DFT results

Compound & Space group & Case & Method & Remark & Result & observed \\
\hline
Al4 F3 N3 & C2 & - & HSE06@PBE & - & computed E$_{g}$ (direct) 4.493 eV & - \\
LaCuOSe & P4/nmm & -1% biaxial strain in the (110) plane & r2SCAN+D3(BJ) & - & hole effective mass (harmonic mean over directions) 0.704 m₀; energy relative to the unstrained structure 1.690 meV atom⁻¹; average in-plane normal stress (+ tensile, − compressive) -1.454 GPa & LaCuOSe (P4/nmm): hole mass 1.6 m_e (1.7e+21 carriers per cm³, 298 K, Mg-doped, degenerate p-type, epitaxial film, free-carrier absorption) \\
Hf1 Ni3 & P6$_{3}$/mmc & - & r2SCAN & - & ΔE$_{f}$ -0.50 eV per atom & - \\
4H-SiC & - & (0001) in-plane biaxial strain of +4.5%, no out-of-plane cell relaxation & SevenNet-0 (machine-learned potential) & - & energy relative to the unstrained structure 63.63 meV atom⁻¹; average in-plane normal stress (+ tensile, − compressive) 19.96 GPa & - \\
Al4As3Sb & Cm & - & PET-OMAD-S (machine-learned potential) & - & wavenumber of the lowest-lying optical phonon at the Brillouin zone centre (negative if imaginary) 58.72 cm-1 & - \\
RuPd2Pt3Si3 & Amm2 & - & PBEsol & - & average volume per atom 14.2 Å³/atom & - \\
ordered W$_{0.25}$Mo$_{0.75}$Si$_{2}$ & C2/m & - & SevenNet-l3i5 (machine-learned potential) & - & compression modulus 206 GPa & - \\
Cd1 Ge1 Sb2 Te5 & P3m1 & -0.75% biaxial strain parallel to (0001) & rev-vdW-DF2 & - & unit-cell edge length a 4.288 Å; unit-cell edge length c 17.04 Å; mass per unit volume 6.527 g/cc; nearest-neighbor distance averaged over all atoms 3.007 Å; min. Cd–1NN distance 3.015 Å; d$_{max}$ from Cd to its first coordination shell 3.035 Å & - \\
Au1 Fe6 Pt1 & P4/mmm & - & PBEsol & - & unit-cell edge length a 3.698 Å; unit-cell edge length c 7.377 Å; mass per unit volume 11.97 g/cc; nearest-neighbor distance averaged over all atoms 2.599 Å & - \\
ordered Zr$_{0.75}$Ti$_{0.25}$O$_{2}$ & Amm2 & - & PBEsol & doubtful: it includes the strain energy of another functional's geometry & ΔE$_{f}$ -3.36 eV per atom & - \\
Ba2 Cu1 S3 & P-6 & under an applied pressure of 1.5 GPa & PBE & - & volumetric change -4.655 % & - \\
Cr1 N5 Ti2 Zr2 & Immm & uniaxially strained by +3% along [100] & PBEsol & - & density of states within about 0.2 eV of the Fermi energy 0.407 states/eV per atom; electron spin polarization in an energy window around E$_{F}$ 5.72 %; max. atomic spin moment m$_{s}$ 2.498 μB; energy relative to the unstrained structure 11.12 meV atom⁻¹; axial stress under uniaxial loading (tensile positive) 11.54 GPa & - \\
ordered Hf$_{0.8}$Zr$_{0.2}$C & R-3m & -2% biaxial strain parallel to (0001) & PBE & - & unit-cell edge length a 3.229 Å; unit-cell edge length c 40.79 Å; mass per unit volume 11.70 g/cc; nearest-neighbor distance averaged over all atoms 2.304 Å; min. C–1NN distance 2.301 Å; d$_{max}$ from C to its first coordination shell 2.325 Å & - \\
ordered HfS$_{1.5}$Se$_{0.5}$ & - & two-dimensional (2D) nanosheet, uniaxial strain of +3% in the sheet plane, transverse to the shortest primitive vector & r2SCAN & - & computed E$_{g}$ 1.37 eV & - \\
Mn1 Sn2 Zr1 & Pmm2 & alternating spin-up and spin-down (010) planes & PBEsol & - & density of states within about 0.4 eV of the Fermi energy 0.714 states/eV per atom; max. atomic spin moment m$_{s}$ 3.123 μB; energy referenced to the solution from a ferromagnetic initial guess 26.61 meV per Mn atom & - \\
As1 B1 Ga1 P1 & R3m & - & r2SCAN+rVV10 & - & ΔE$_{f}$ -0.20 eV per atom & - \\
Nb1 S7 Se1 W3 & Pm & uniaxially strained by -0.75% along [010] & PBE+D3(BJ) & - & d$_{max}$ from S to its first coordination shell 2.456 Å; average lateral strain 0.123 % & - \\
HfTiSe4 & Cmmm & +4.5% uniaxial strain along [100] & vdW-DF-cx & - & average volume per atom 24.5 Å³/atom & - \\
VHfS2Se2 & - & sheet & PBE & - & electron spin polarization in an energy window around E$_{F}$ 83.09 %; max. atomic spin moment m$_{s}$ 1.167 μB & - \\
ZnSnCl6 & - & sheet & HSE06@PBE & - & electron affinity (EA) 4.41 eV & - \\
Bi2 Ge1 Te4 & - & two-dimensional (2D) nanosheet, uniaxial strain of +1% parallel to the shortest primitive vector & SCAN & - & computed E$_{g}$ 0.40 eV & - \\
O2 Pb1 Te1 Ti1 & P4/mmm & - & SevenNet-l3i5 (machine-learned potential) & - & ΔE$_{f}$ -1.28 eV per atom & - \\
BaSrCl4 & P4/mmm & - & PBEsol & - & average volume per atom 29.8 Å³/atom & - \\
ordered Ta$_{0.75}$Nb$_{0.25}$S$_{2}$ & Pmm2 & -1% biaxial strain parallel to (010) & PBE+D3(BJ) & - & d$_{max}$ from Ta to its first coordination shell 2.464 Å; lattice strain perpendicular to the (010) planes 0.341 % & - \\
Li2BiNbO6 & R-3 & - & PBE & - & computed E$_{g}$ (direct) 1.535 eV & - \\
ordered CdS$_{0.5}$Se$_{0.5}$ & P3m1 & +0.75% biaxial strain parallel to (0001) & PBEsol & - & unit-cell edge length a 4.247 Å; unit-cell edge length c 6.835 Å; mass per unit volume 5.224 g/cc; nearest-neighbor distance averaged over all atoms 2.561 Å; min. Cd–1NN distance 2.532 Å; d$_{max}$ from Cd to its first coordination shell 2.646 Å & - \\
ordered SnS$_{1.5}$Se$_{0.5}$ & P3m1 & -1% biaxial strain parallel to (0001) & optB88-vdW & - & computed E$_{g}$ (direct) 0.754 eV & - \\
GeSi5 & Cm & +1.2% biaxial strain in the (001) plane & Tersoff (force field) & - & average volume per atom 22.7 Å³/atom & - \\
hexagonal Na$_{3}$Sb & - & - & PBEsol & - & hole effective mass (harmonic mean over directions) 0.187 m₀ & - \\
Ta$_{3}$AlC$_{2}$ MAX phase & - & uniaxially strained by -1.5% along [0001] & LDA & - & average volume per atom 12.8 Å³/atom & unstrained Ta3AlC2 (P63/mmc): volume 13.18 Å³/atom (293 K, diffraction) \\
Ag2Cu2Al & R3m & +3.6% uniaxial strain along [0001] & PBE & doubtful: the k-mesh, or the interpolation on it, may be too coarse & density of states within about 0.2 eV of the Fermi energy 0.301 states/eV per atom & - \\
Ag7 Au1 In1 Sn1 & Pm & uniaxially strained by -0.8% along [001] & r2SCAN & - & unit-cell edge length a 5.102 Å; unit cell dimension b 3.165 Å; unit-cell edge length c 11.77 Å; mass per unit volume 10.43 g/cc; nearest-neighbor distance averaged over all atoms 2.872 Å; min. In–1NN distance 2.975 Å & - \\